[r2SCAN] Cr₃Si₄ in I4/mmm, #139 (remark: metallic, and in good metals electrons carry most of the heat): K/μ = 1.33, longitudinal elastic wave velocity (v_l) = 9.01 km s⁻¹, shear wave velocity = 5.52 km s⁻¹, mean sound velocity v_m = 6.10 km s⁻¹, T_D = 802 K, minimum lattice contribution to the thermal conductivity = 2.2 W/m·K
[r2SCAN] La3Ir2PtZn3 in P-62m (remark: metallic, and in good metals electrons carry most of the heat): K/μ = 3.25, longitudinal elastic wave velocity (v_l) = 3.59 km s⁻¹, shear wave velocity = 1.68 km s⁻¹, mean sound velocity v_m = 1.89 km s⁻¹, T_D = 204 K, minimum lattice contribution to the thermal conductivity = 0.51 W/m·K
[r2SCAN] AuPt₂Sr₃ in Cmmm, #65 (remark: metallic, and in good metals electrons carry most of the heat): K/μ = 2.22, longitudinal elastic wave velocity (v_l) = 3.07 km s⁻¹, shear wave velocity = 1.63 km s⁻¹, mean sound velocity v_m = 1.82 km s⁻¹, T_D = 184 K, minimum lattice contribution to the thermal conductivity = 0.41 W/m·K
[r2SCAN+rVV10] C₂H₅Cl in P2₁/c, #14: K/μ = 1.94, longitudinal elastic wave velocity (v_l) = 3.37 km s⁻¹, shear wave velocity = 1.87 km s⁻¹, mean sound velocity v_m = 2.08 km s⁻¹, T_D = 287 K, minimum lattice contribution to the thermal conductivity = 0.85 W/m·K
[r2SCAN] Al₆CuPdBa₂ in R3̄m, #166 (remark: metallic, and in good metals electrons carry most of the heat): K/μ = 1.56, longitudinal elastic wave velocity (v_l) = 5.14 km s⁻¹, shear wave velocity = 3.02 km s⁻¹, mean sound velocity v_m = 3.35 km s⁻¹, T_D = 352 K, minimum lattice contribution to the thermal conductivity = 0.78 W/m·K
[r2SCAN] Ga₈NiZr₂ in P4/mmm, #123 (remark: metallic, and in good metals electrons carry most of the heat): K/μ = 2.49, longitudinal elastic wave velocity (v_l) = 4.76 km s⁻¹, shear wave velocity = 2.44 km s⁻¹, mean sound velocity v_m = 2.73 km s⁻¹, T_D = 320 K, minimum lattice contribution to the thermal conductivity = 0.83 W/m·K
[r2SCAN+rVV10] Sr6RhAu in C2/m (remark: metallic, and in good metals electrons carry most of the heat): K/μ = 1.79, longitudinal elastic wave velocity (v_l) = 2.75 km s⁻¹, shear wave velocity = 1.56 km s⁻¹, mean sound velocity v_m = 1.73 km s⁻¹, T_D = 147 K, minimum lattice contribution to the thermal conductivity = 0.27 W/m·K
[r2SCAN] GaPd₂YSi in P4/nmm, #129 (remark: metallic, and in good metals electrons carry most of the heat): K/μ = 3.09, longitudinal elastic wave velocity (v_l) = 5.00 km s⁻¹, shear wave velocity = 2.38 km s⁻¹, mean sound velocity v_m = 2.67 km s⁻¹, T_D = 306 K, minimum lattice contribution to the thermal conductivity = 0.80 W/m·K
[r2SCAN] BiInAu₄Sb₂ in I4/mmm, #139 (remark: metallic, and in good metals electrons carry most of the heat): K/μ = 4.05, longitudinal elastic wave velocity (v_l) = 3.07 km s⁻¹, shear wave velocity = 1.32 km s⁻¹, mean sound velocity v_m = 1.49 km s⁻¹, T_D = 155 K, minimum lattice contribution to the thermal conductivity = 0.39 W/m·K
[r2SCAN+U] WMgLa₂O₆ in P1̄, #2: K/μ = 2.87, longitudinal elastic wave velocity (v_l) = 5.43 km s⁻¹, shear wave velocity = 2.65 km s⁻¹, mean sound velocity v_m = 2.98 km s⁻¹, T_D = 380 K, minimum lattice contribution to the thermal conductivity = 1.1 W/m·K
[r2SCAN] SnHgCuAgS₄ in I4̄, #82: K/μ = 3.40, longitudinal elastic wave velocity (v_l) = 3.99 km s⁻¹, shear wave velocity = 1.83 km s⁻¹, mean sound velocity v_m = 2.06 km s⁻¹, T_D = 216 K, minimum lattice contribution to the thermal conductivity = 0.53 W/m·K
[r2SCAN] Li₃B₅O₁₀H₂ in P4₁2₁2, #92: K/μ = 1.95, longitudinal elastic wave velocity (v_l) = 7.46 km s⁻¹, shear wave velocity = 4.11 km s⁻¹, mean sound velocity v_m = 4.58 km s⁻¹, T_D = 670 K, minimum lattice contribution to the thermal conductivity = 2.1 W/m·K
[r2SCAN] Ag₃TeSe in R32, #155 (remark: metallic, and in good metals electrons carry most of the heat): K/μ = 3.30, longitudinal elastic wave velocity (v_l) = 3.12 km s⁻¹, shear wave velocity = 1.45 km s⁻¹, mean sound velocity v_m = 1.63 km s⁻¹, T_D = 169 K, minimum lattice contribution to the thermal conductivity = 0.41 W/m·K
[r2SCAN] Au₃Ca₅ in I4/mcm, #140 (remark: metallic, and in good metals electrons carry most of the heat): K/μ = 2.66, longitudinal elastic wave velocity (v_l) = 3.24 km s⁻¹, shear wave velocity = 1.62 km s⁻¹, mean sound velocity v_m = 1.82 km s⁻¹, T_D = 179 K, minimum lattice contribution to the thermal conductivity = 0.39 W/m·K
[r2SCAN] Pd₂Mo in Immm, #71 (remark: metallic, and in good metals electrons carry most of the heat): K/μ = 2.30, longitudinal elastic wave velocity (v_l) = 5.74 km s⁻¹, shear wave velocity = 3.01 km s⁻¹, mean sound velocity v_m = 3.37 km s⁻¹, T_D = 409 K, minimum lattice contribution to the thermal conductivity = 1.1 W/m·K
[r2SCAN] Sc₂O₂S in P6₃/mmc, #194: K/μ = 2.01, longitudinal elastic wave velocity (v_l) = 8.14 km s⁻¹, shear wave velocity = 4.45 km s⁻¹, mean sound velocity v_m = 4.96 km s⁻¹, T_D = 620 K, minimum lattice contribution to the thermal conductivity = 1.7 W/m·K
[r2SCAN] Al₂IrCa in Pnma, #62 (remark: metallic, and in good metals electrons carry most of the heat): K/μ = 2.11, longitudinal elastic wave velocity (v_l) = 5.21 km s⁻¹, shear wave velocity = 2.81 km s⁻¹, mean sound velocity v_m = 3.13 km s⁻¹, T_D = 350 K, minimum lattice contribution to the thermal conductivity = 0.85 W/m·K
[r2SCAN] phenacite (Be₂SiO₄): K/μ = 1.83, longitudinal elastic wave velocity (v_l) = 10.5 km s⁻¹, shear wave velocity = 5.92 km s⁻¹, mean sound velocity v_m = 6.58 km s⁻¹, T_D = 950 K, minimum lattice contribution to the thermal conductivity = 2.9 W/m·K; vs observed: longitudinal speed of sound 10.79 km/s (isotropic average of measured elastic constants), transverse speed of sound 5.74 km/s (isotropic average of measured elastic constants), mean speed of sound 6.473 km/s (measured elastic constants), Debye temperature 939 K (calorimetric, low-temperature heat capacity)
[r2SCAN] Tb₂GeB₂O₈ in Pbcn, #60: K/μ = 1.86, longitudinal elastic wave velocity (v_l) = 6.28 km s⁻¹, shear wave velocity = 3.52 km s⁻¹, mean sound velocity v_m = 3.91 km s⁻¹, T_D = 532 K, minimum lattice contribution to the thermal conductivity = 1.5 W/m·K
[r2SCAN+U] NiV(BO3)2 in P-1: K/μ = 2.03, longitudinal elastic wave velocity (v_l) = 8.44 km s⁻¹, shear wave velocity = 4.60 km s⁻¹, mean sound velocity v_m = 5.13 km s⁻¹, T_D = 740 K, minimum lattice contribution to the thermal conductivity = 2.3 W/m·K
[r2SCAN] Ga₃RhSr in P6₃/mmc, #194 (remark: metallic, and in good metals electrons carry most of the heat): K/μ = 2.13, longitudinal elastic wave velocity (v_l) = 4.29 km s⁻¹, shear wave velocity = 2.30 km s⁻¹, mean sound velocity v_m = 2.57 km s⁻¹, T_D = 282 K, minimum lattice contribution to the thermal conductivity = 0.67 W/m·K
[r2SCAN] Sn₄RhMn in I422, #97 (remark: metallic, and in good metals electrons carry most of the heat): K/μ = 1.71, longitudinal elastic wave velocity (v_l) = 4.20 km s⁻¹, shear wave velocity = 2.41 km s⁻¹, mean sound velocity v_m = 2.67 km s⁻¹, T_D = 292 K, minimum lattice contribution to the thermal conductivity = 0.68 W/m·K
[r2SCAN] CuRh₅Y₆ in Cmmm, #65 (remark: metallic, and in good metals electrons carry most of the heat): K/μ = 3.14, longitudinal elastic wave velocity (v_l) = 4.48 km s⁻¹, shear wave velocity = 2.12 km s⁻¹, mean sound velocity v_m = 2.38 km s⁻¹, T_D = 261 K, minimum lattice contribution to the thermal conductivity = 0.66 W/m·K
[r2SCAN+rVV10] TiP₂Se₆ in Fdd2, #43: K/μ = 2.22, longitudinal elastic wave velocity (v_l) = 2.33 km s⁻¹, shear wave velocity = 1.24 km s⁻¹, mean sound velocity v_m = 1.38 km s⁻¹, T_D = 136 K, minimum lattice contribution to the thermal conductivity = 0.29 W/m·K
[r2SCAN] UO₈H₇P₃ in P2₁2₁2₁, #19: K/μ = 1.50, longitudinal elastic wave velocity (v_l) = 3.00 km s⁻¹, shear wave velocity = 1.78 km s⁻¹, mean sound velocity v_m = 1.97 km s⁻¹, T_D = 257 K, minimum lattice contribution to the thermal conductivity = 0.70 W/m·K
[r2SCAN] HfNi2Al5 in I4/mmm (remark: metallic, and in good metals electrons carry most of the heat): K/μ = 1.42, longitudinal elastic wave velocity (v_l) = 6.46 km s⁻¹, shear wave velocity = 3.89 km s⁻¹, mean sound velocity v_m = 4.30 km s⁻¹, T_D = 528 K, minimum lattice contribution to the thermal conductivity = 1.3 W/m·K
[r2SCAN] MnNbSi in P6̄2m, #189 (remark: metallic, and in good metals electrons carry most of the heat): K/μ = 1.44, longitudinal elastic wave velocity (v_l) = 6.69 km s⁻¹, shear wave velocity = 4.02 km s⁻¹, mean sound velocity v_m = 4.44 km s⁻¹, T_D = 544 K, minimum lattice contribution to the thermal conductivity = 1.4 W/m·K
[r2SCAN] InHf₃B in Pm3̄m, #221 (remark: metallic, and in good metals electrons carry most of the heat): K/μ = 1.38, longitudinal elastic wave velocity (v_l) = 4.77 km s⁻¹, shear wave velocity = 2.89 km s⁻¹, mean sound velocity v_m = 3.20 km s⁻¹, T_D = 355 K, minimum lattice contribution to the thermal conductivity = 0.82 W/m·K
[r2SCAN] Au₆Ba₂Ge in P3̄m1, #164 (remark: metallic, and in good metals electrons carry most of the heat): K/μ = 4.05, longitudinal elastic wave velocity (v_l) = 2.76 km s⁻¹, shear wave velocity = 1.19 km s⁻¹, mean sound velocity v_m = 1.35 km s⁻¹, T_D = 140 K, minimum lattice contribution to the thermal conductivity = 0.35 W/m·K
[r2SCAN] Y2PtAuGa4 in Amm2 (remark: metallic, and in good metals electrons carry most of the heat): K/μ = 1.75, longitudinal elastic wave velocity (v_l) = 4.56 km s⁻¹, shear wave velocity = 2.59 km s⁻¹, mean sound velocity v_m = 2.88 km s⁻¹, T_D = 324 K, minimum lattice contribution to the thermal conductivity = 0.77 W/m·K
[r2SCAN] AlPt₄MgSc₂ in P4/mmm, #123 (remark: metallic, and in good metals electrons carry most of the heat): K/μ = 3.36, longitudinal elastic wave velocity (v_l) = 4.33 km s⁻¹, shear wave velocity = 2.00 km s⁻¹, mean sound velocity v_m = 2.25 km s⁻¹, T_D = 265 K, minimum lattice contribution to the thermal conductivity = 0.72 W/m·K
[r2SCAN] Y4Ga3Si in Pmm2 (remark: metallic, and in good metals electrons carry most of the heat): K/μ = 1.43, longitudinal elastic wave velocity (v_l) = 5.31 km s⁻¹, shear wave velocity = 3.20 km s⁻¹, mean sound velocity v_m = 3.54 km s⁻¹, T_D = 369 K, minimum lattice contribution to the thermal conductivity = 0.80 W/m·K